First-principles data

Compound & Symmetry & Method & Spin moment of Y [μB] & Spin moment of Fe [μB] & expt. \\
\hline
YFe3 & R-3m & BLYP & 0.29 & 2.28 & ordered moment = 1.77 μB (polycrystal, for Fe, 2 K, mean over Fe sites) \\